Calculated properties

1. Ge4 S4 Se1 Sn1 (space group No. 8): OFR2 computed maximum gap around the Fermi energy 0.242 eV, computed energy separation between the highest filled and lowest empty states 0.242 eV
2. F2 Mn1 S2 Sr2 (space group No. 115), point defect Sr_Mn^{0}, 28-atom cell: PBEsol total spin moment per cell 5 μB, maximum atom-resolved spin moment 3.885 μB
3. Al1 Au2 (space group No. 36), (010) face, 8.8 Å film: AM05 average DOS within approximately ±0.2 eV of the Fermi level 0.314 states/eV per atom
4. As1 Ir1 Sb1, (001) slab, about 9 Å thick (on the ordered crystal's own axes), with P for the outermost As: HSE06 (remark: doubtful: this k-mesh is coarse for a metal) E_vac − E_F 4.7 eV
5. C1 N2 Ti2 V1 (space group No. 139), (110) face, 8.3 Å film: TM E_vac − E_F 3.3 eV
6. Cu3InSe4 (space group I-42m), (100) surface, 5.6 Å film: r2SCAN+D4 electron affinity χ 4.3 eV
7. Se2 W3 (space group No. 139): optB88-vdW average DOS within approximately ±0.4 eV of the Fermi level 0.748 states/eV per atom
8. Mo1 Si2 Zr3 (space group No. 26), point defect Vac_Si^{0} (9-fold site), 24-atom cell, from the pure elements: r2SCAN+SOC (remark: doubtful: it includes the strain energy of another functional's geometry) E_form 3.3 eV
9. Ag3 In3 Mg1 (space group No. 148), (10-11) face, 12.7 Å film: r2SCAN E_vac − E_F 4.1 eV
10. Ge2 Ni4 Sc3 Si2 (space group No. 71), point defect Ge_Si^{0}, 33-atom cell: PBEsol average DOS within approximately ±0.4 eV of the Fermi level 0.523 states/eV per atom
11. Ga3Al5As8 (space group Cm): r2SCAN computed maximum gap around the Fermi energy 1.506 eV, computed energy separation between the highest filled and lowest empty states 1.506 eV
12. Ca1 Ga1 Ge1 Rh2 (space group No. 107), (100) face, 6.2 Å film: r2SCAN E_vac − E_F 4.0 eV
13. Lu5Rh3 (space group P63/mcm), neutral Lu vacancy (8-fold site), 32-atom cell, Rh-rich: r2SCAN+SOC (remark: doubtful: it includes the strain energy of another functional's geometry) E_form 0.4 eV
14. Ta2GaC (space group R3m), Zn substituting for Ga, 25% Zn: PBEsol average DOS within approximately ±0.4 eV of the Fermi level 0.312 states/eV per atom
15. Al1 Ba2 P1 Pt6 (space group No. 166), (11-20) face, 6.5 Å film: MACE-MPA-0 (machine-learned potential) surface formation energy 0.9 J m-2
16. Ga2 Se1 Y2 (space group No. 166), point defect Te_Se, 1 in 7: PBEsol average DOS within approximately ±0.4 eV of the Fermi level 0.246 states/eV per atom
17. Mg1 O1 Y3 (space group No. 166), point defect Cd_Mg, 1 in 7: HSE06 ΔE_sub -0.7 eV
18. F1 Ga1 S1 (space group No. 58), isolated sheet, 1 layer: r2SCAN E_vac − E_VBM 8.9 eV
19. Cd2SnGeP4 (space group I-4), (100) surface, 14.5 Å film: HSE06 electron affinity χ 3.8 eV
20. In6 S5 Se3 (space group No. 160), point defect Pb_In (next to 4 S), 1 in 12: HSE06 ΔE_sub -0.3 eV
21. BaSr7Pd2Au6 (space group Fmm2): MACE-MPA-0 (machine-learned potential) ΔE_f -0.7 eV per atom
22. MgPb2S3 (space group P-3m1): MS1 computed electronic band gap 0.7 eV
23. Nb2 S7 Se1 W2 (space group No. 1), point defect I_S (site 6 of 7), 1 in 28: LDA average DOS within approximately ±0.4 eV of the Fermi level 0.462 states/eV per atom
24. Mn1 Ni4 Pd4 (space group No. 139): MACE-MPA-0 (machine-learned potential) Voigt–Reuss–Hill shear modulus 68.28 GPa, Hill-averaged Young's modulus 180.1 GPa, elastic stiffness constant C11 270.9 GPa, elastic stiffness constant C12 88.26 GPa, elastic stiffness constant C13 138.6 GPa, elastic stiffness constant C33 216.3 GPa
25. Mg2 Pd3 Y1 (space group No. 123), point defect Ca_Y, 1 in 4: r2SCAN ΔE_sub 0.5 eV
26. As4 In2 Sr3 (space group No. 12), (010) face, 8.7 Å film: rev-vdW-DF2 electron affinity χ 3.5 eV
27. vacancy-ordered double perovskite Cs2TeBr6 (space group Fm-3m), (111) surface, 12.6 Å film: HSE06 computed electronic band gap 2.9 eV [experiment: bulk Cs2TeBr6 (Fm-3m): optical gap = 2.2 eV (optical)]
28. Cu2 Ni1 O3 (space group No. 59), (100) face, 5.9 Å film: r2SCAN (remark: not the ground state) E_vac − E_F 4.8 eV
29. V2AlC MAX phase, point defect W_V, 1 in 16: MACE-MPA-0 (machine-learned potential) ΔE_sub 0.9 eV
30. Cd7 Hg1 S6 Te2 (space group No. 156): B1WC computed maximum gap around the Fermi energy 0.286 eV, computed energy separation between the highest filled and lowest empty states 0.286 eV
31. Cu1 Mn1 Te2 (space group No. 115), point defect Cu_i^{0}, 32-atom cell: r2SCAN largest atomic shift in the host crystal 0.139 Å
32. Mo3 Nb2 (space group No. 166): PBEsol average DOS within approximately ±0.4 eV of the Fermi level 0.570 states/eV per atom